DFT results

MoWO6 in Cmm2 was studied in r2SCAN meta-GGA, where its volume equals 14.0 Å³/atom. Within DFT (PBEsol), B4P2AsSb in P3m1 is found to have an elastic constant C33 of 386.6 GPa, an elastic constant C44 of 100.8 GPa, a ν (Hill average) of 0.156, a Vickers hardness (empirical model) of 19.03 GPa, a polycrystalline longitudinal sound velocity of 8.171 km/s and a transverse elastic wave velocity in the polycrystal of 5.217 km/s. BeZnCdTe3 in #9 was studied in HISS, where its volume equals 28.0 Å³/atom. Within PET-OMat-S (machine-learned potential), Ta4Pt3 in P6/mmm is found to have a volume of 17.1 Å³/atom. Li4GaBr5 in #87 was studied in r2SCAN meta-GGA, where its direction-averaged hole mass m_h (harmonic mean) equals 0.477 m0. Within AM05, C15 ScNi2 is found to have a density of states N(E) averaged over approximately E_F ± 0.2 eV of 0.724 states/eV per atom. Within r2SCAN meta-GGA, Sn5GeSi4 in Imm2 is found to have a volume of 27.4 Å³/atom. Sc3InO in Pmmm was studied in DFT (PBEsol), where its volume equals 17.5 Å³/atom. Within DFT (PBEsol), zirconium(III) nitride in #189 is found to have a density of states N(E) averaged over approximately E_F ± 0.2 eV of 0.701 states/eV per atom, a directionally averaged bare plasma frequency of 3.833 eV, an intraband plasma energy for polarisation parallel to the basal plane of 3.246 eV, a Drude plasma frequency for light polarized along c of 4.796 eV, a ⟨ρλ⟩ (orientational average) of 11.76 10⁻¹⁶ Ω m² and a ρλ perpendicular to the c-axis of 16.31 10⁻¹⁶ Ω m². Experimentally, ZrN (Fm-3m) has a plasma energy of 8.07 eV (film, 295 K, Drude-Lorentz fit to published optical spectra), a plasma energy of 7.66 eV (film, 295 K, Drude-Lorentz fit to published optical spectra) and a plasma energy of 8.08 eV (film, Drude-Lorentz fit to a published dielectric function). Within r2SCAN meta-GGA, Ti2Ru3Al in #123 is found to have a volume of 14.0 Å³/atom. Within r2SCAN meta-GGA, Ba2LaZrO6 in #12 (at 12 GPa) (remark: without LO-TO splitting) is found to have a highest-frequency Γ mode without LO–TO splitting of 750 1/cm. B2NP in #156 was studied in N12, where its elastic constant C13 equals 58.81 GPa, its elastic constant C33 equals 679.8 GPa, its elastic constant C44 equals 177.8 GPa, its ν (Hill average) equals 0.168, its Vickers hardness (empirical model) equals 28.89 GPa and its polycrystalline longitudinal sound velocity equals 12.12 km/s. Rb2AgCl7 in #139 was studied in DFT (PBEsol), where its max. Γ phonon freq. (computed cell) equals 355.4 1/cm. BaMn2PAs in #107 was studied in HSE06 hybrid DFT (remark: doubtful: it relaxed to a cell whose proportions differ from the given one's by over 8%), where its magnetization M equals 1.98 Bohr magnetons per atom. Within DFT (PBEsol), RuAu in #164 is found to have a Debye temperature from elastic constants of 274.4 K. Ta2NbWRu2 in #65 (+3% uniaxial strain along [001], other dimensions held) was studied in HSE06 hybrid DFT (remark: without LO-TO splitting), where its highest-frequency Γ mode without LO–TO splitting equals 230 1/cm. ZnB2SiO6 in #148 was studied in HSE06 hybrid DFT, where its computed energy gap equals 7.25 eV. Within PET-OMat-S (machine-learned potential), NiNbAl2 in #123 is found to have a compression modulus of 145 GPa. Within DFT-LDA, Ti2S3 in R-3m is found to have a ΔH_f of -1.59 eV/atom. Within TASK, NaLuPo2 in #166 is found to have a direction-averaged hole mass m_h (harmonic mean) of 0.295 m0. Within DFT (PBEsol), Li2CdSiS3Te in #8 is found to have an electron effective mass m* of 0.24 m0. Within DFT-LDA, MoPt3 in P4/mmm is found to have a volume of 14.7 Å³/atom. Cd2Hg2ZnSe5 in R3m was studied in HSEsol, where its computed energy gap equals 0.55 eV. ScRhZn4 in F-43m was studied in sX-LDA, where its computed energy gap equals 0.27 eV.